DFT results

| Crystal | Space group | Case | experimental value | Functional | Remark | Result |
|---|---|---|---|---|---|---|
| UGa | Cmmm | input structure: Cmmm, No. 65 | UGa (Cmcm): volume 21.03 Å³/atom (diffraction) | HSE | doubtful | volume 20 Å³/atom |
| Cd2ZnS2Te | P3m1 | +0.75% uniaxial strain along [1-100] | - | r²SCAN | - | volume 27 Å³/atom |
| Cr6InP | Pm-3 | lattice parameters set to Cr6AlP values | - | HSEsol | - | computed band gap 0.0 eV |
| RuO4 (ruthenium(VIII) oxide) | C2/c | (001) biaxial strain, ε = +2% | - | HSE06+D3(BJ) | - | computed band gap 3.5 eV |
| L21 VNi2Al | - | - | - | rMS-RPBEl | - | volume 12 Å³/atom |
| ordered ZrIrAl1.5Ga0.5 | Cm | (010) biaxial strain, ε = +2% | - | r²SCAN | - | longest distance from Ga to its first shell of neighbours 3.241 Å; strain normal to the (010) plane -2.026 % |
| Li3MgTl4 | P-4m2 | - | - | r²SCAN | - | energy of formation -0.1 eV/atom |
| FeRhPd2 | P4/mmm | ↑↑↓ | - | r²SCAN | doubtful | energy relative to the parallel start 143.1 meV per Fe atom |
| stannite-type Cu2HgSnS4 | - | (001) biaxial strain, ε = -2% | - | PET-OMat-S (machine-learned potential) | - | energy relative to the unstrained cell 3.877 meV/atom; mean in-plane stress, positive in tension -1.464 GPa |
| ordered Mg0.5Cd0.5S | P3m1 | lattice parameters set to MgZnS2 values | - | GW (G0W0@HSE06) | - | computed smallest direct gap 4.094 eV |
| NbCo7 | Fm-3m | - | - | PET-OMat-S (machine-learned potential) | - | lowest optical phonon at the zone centre (negative if imaginary) 85.94 cm⁻¹ |
| Hg3Ag | Pmm2 | - | - | GGA-PBEsol | - | bulk modulus 55 GPa |
| hexagonal close-packed lithium metal | - | - | volume 21.34 Å³/atom (78 K, diffraction) | r2SCAN-L | - | volume 20 Å³/atom |
| TaW5Mo | Fmm2 | - | - | LDA | - | density of states within about 0.2 eV of the Fermi level 0.426 states/eV per atom |
| La2Te2S | R-3m | (0001) biaxial strain, ε = +1.5% | - | r2SCAN+D3(BJ) | - | computed smallest direct gap 1.554 eV |
| C8H8I4 | P21/c | +3% uniaxial strain along [010] | - | rVV10 | - | mean electron mass 1.91 m_e |
| B4P3As | P3m1 | [11-20], [1-100] shear strain component = +3.6% | - | GGA-PBEsol | - | mean distance to the nearest neighbour 1.962 Å; shortest distance from B to its first shell of neighbours 1.954 Å; longest distance from B to its first shell of neighbours 2.084 Å |
| β-NiZn | Pm-3m | - | volume 12.30 Å³/atom (diffraction) | HISS | - | volume 12 Å³/atom |
| B19 MoPt | - | ε_[100] = -1%, uniaxial | - | r²SCAN | - | density of states within about 0.2 eV of the Fermi level 0.658 states/eV per atom; mean Fermi velocity 3.984 10⁵ m/s; energy relative to the unstrained cell 2.440 meV/atom; uniaxial stress, positive in tension -5.179 GPa |
| ordered Ge0.5Sn0.5STe | P-3m1 | lattice parameters set to HfSnS2Te2 values | - | r2SCAN+D3(BJ) | - | density of states within about 0.2 eV of the Fermi level 0.315 states/eV per atom |
| Ir3GaC | Pm-3m | - | - | r2SCAN+rVV10 | - | volume 13 Å³/atom |
| C2H8CdI2N4O2 | P21/c | - | - | rVV10 | - | mean electron mass 0.64 m_e |
| Cs2SrSnGeSe4 | Cm | - | - | GGA-PBEsol | - | mean electron mass 0.39 m_e |
| Br (bromine) | Cmce | at 1 gigapascals | - | r2SCANh | - | computed smallest direct gap 2.660 eV |
| Ga3AlN3P | R3m | (0001) biaxial strain, ε = -0.5% | - | HSE | - | lattice constant a 6.624 Å; lattice constant c 8.242 Å; density 4.918 g/cm³; mean distance to the nearest neighbour 1.993 Å; shortest distance from P to its first shell of neighbours 2.199 Å; longest distance from P to its first shell of neighbours 2.226 Å |
| Ta2Se | P4/nmm | (001) biaxial strain, ε = -3% | unstrained Ta2Se (P4/nmm): a = 3.375, c = 9.832 Å | r2SCAN+D3(BJ) | - | lattice constant a 3.263 Å; lattice constant c 10.21 Å; density 13.47 g/cm³; mean distance to the nearest neighbour 2.685 Å; shortest distance from Se to its first shell of neighbours 2.630 Å; longest distance from Se to its first shell of neighbours 2.924 Å |
| Cu2ZnGaTe4 | Ama2 | - | - | MACE-MPA-0 (machine-learned potential) | - | shear modulus (Hill average) 17.88 GPa; Young's modulus (Hill average) 47.38 GPa; highest zone-centre vibration of the computed cell 194.8 cm⁻¹; energy relative to the I-42m order 13.84 meV/atom; Poisson's ratio (Hill average) 0.325; longitudinal speed of sound in a polycrystal 3.485 km/s |
| Cs4BiAsO5 | Cm | - | - | v2-sregTM | - | onset of strong absorption (10 per μm) 2.787 eV; reflectance at 589 nm 12.13 %; refractive index at 589 nm 2.069; extinction coefficient at 589 nm 0.000; refractive index at 193 nm 1.742; extinction coefficient at 193 nm 0.806 |
| Pb3SnTi2O9 | P4/mmm | at 1.5 gigapascals | - | GGA-PBEsol | - | mean electron mass 0.68 m_e |
| Sc5Ag4Al | P4/mmm | (100) biaxial strain, ε = +1.5% | - | HSE | - | density of states within about 0.2 eV of the Fermi level 0.521 states/eV per atom; energy relative to the unstrained cell 2.558 meV/atom; mean in-plane stress, positive in tension 1.466 GPa |
| CoBiO3 | Pm-3m | - | - | LDA (VWN) | - | net moment 0.3 μB/atom |
| C10H10Fe | P21/c | at 2 GPa | - | GW (G0W0@HSE06) | - | computed smallest direct gap 5.260 eV |